DFT results

Formula; Symmetry; System; Functional; Remark; Result; expt.
Rb₂TaOF₅; No. 79; -; r²SCAN+rVV10; -; E_form -3.32 eV/atom; -
TlBF₄; No. 216; -; r2SCAN; -; volume per atom 18.2 Å3/atom; TlBF4 (Pnma): volume 16.96 Å³/atom (diffraction)
lanarkite-type Pb₂MoO₅; -; without spin polarization; PBE; -; "density ρ 6.57 g/cm^3; cohesive energy 5.15 eV/atom"; Pb2MoO5 (C2/m): density 7.1 g/cm³ (single crystal)
Li3LaI6; C2; -; HSE06; -; calculated bandgap energy 4.06 eV; -
Pb₂OF₂; No. 132; -; r²SCAN+rVV10; -; net spin moment 0.00 Bohr magnetons per atom; -
Rb2GeS3; C2/m; -; the RPA on the volume (on PBEsol's orbitals); -; V_RPA 30.07 Å3/atom; volume 30.40 Å³/atom (296 K, diffraction)
TiTa₂V₃; No. 166; -; PBE; -; "density ρ 9.97 g/cm^3; cohesive energy 6.30 eV/atom; total density of states (TDOS) at E_F 1.64 per eV per atom"; -
Ba₂BiO₂(AsO₄); No. 38; -; HSE06; -; E_form -1.97 eV/atom; -
CdI2-type FeCl₂; -; -; r²SCAN+rVV10; -; "density ρ 3.33 g/cm^3; decomposition energy (negative if stable) -97 meV per atom; cohesive energy 3.66 eV/atom"; "FeCl2 (R-3m): cohesive energy 3.47 eV per atom (heats of formation); FeCl2 (lawrencite, R-3m): density 3.16 g/cm³ (specific gravity)"
IrInSn; No. 216; -; r2SCAN; -; K_0 127 GPa; -
Mg₂Mo₃O₈; No. 186; -; r²SCAN+U; -; calculated direct gap E_g^dir 2.50 eV; -
RbLuF₄; No. 166; -; PBEsol, harmonic; -; "PBEsol frequency of the lowest zone-center optical mode (imaginary given as negative) 61 cm-1; ω_max(Γ) (PBEsol, no NAC) 464 cm-1; minimum phonon wavenumber over wave vectors that double the unit cell (DFT-PBEsol, negative when imaginary) 35 cm-1; largest imaginary phonon frequency from PBEsol (shown as negative, 0 if none) 0 cm-1; ω_max (PBEsol phonons) 481 cm-1; PBEsol mean phonon frequency ⟨ω⟩ 211 cm-1"; -
Nb₂NiB₂H; No. 127; -; r2SCAN; -; E_form -0.56 eV/atom; -
NaTl₂VSe₄; No. 121; start: r²SCAN; G₀W₀@r²SCAN; -; "G0W0-corrected r2SCAN minimum direct band gap 2.18 eV; direct QP gap minus fundamental QP gap (G_0W_0 from r2SCAN) 0.02 eV"; -
Zr₆NiSn₂; No. 189; -; r2SCAN; -; "elastic shear modulus 56.4 GPa; elastic modulus (E) 146 GPa"; -
B32 NaTl; -; -; r2SCAN; -; volume per atom 26.2 Å3/atom; volume 25.97 Å³/atom (diffraction)
Ba2(SeO3)(SeO4); Pm; -; r²SCANh; -; calculated bandgap energy 5.03 eV; -
GaI; No. 63; -; HSE06; -; calculated bandgap energy 2.09 eV; -
LiAlTiO₄; No. 26; -; r²SCAN+rVV10; -; "elastic shear modulus 88.2 GPa; elastic modulus (E) 228 GPa"; -
LaAcCl₆; No. 51; -; r²SCAN+rVV10; -; "density ρ 4.66 g/cm^3; cohesive energy 4.88 eV/atom"; -
K₂NiVCl₆; No. 148; -; r²SCAN+U; -; net spin moment 0.50 Bohr magnetons per atom; -
KCuBr2; Pa-3; no spin; r2SCAN; -; E_form -1.13 eV/atom; -
Na₃Co₂S₂Cl₃; No. 139; -; r²SCAN+rVV10; the magnetic order is undecided; net spin moment 0.14 Bohr magnetons per atom; -
InVCl3; Imma; -; r²SCAN+U+rVV10; -; "maximum atomic magnetic moment μ_max 2.48 μB; saturation magnetic polarisation J_s 0.00 T; energy gain of the FM state over the most stable alternative spin configuration -30 meV per magnetic atom"; -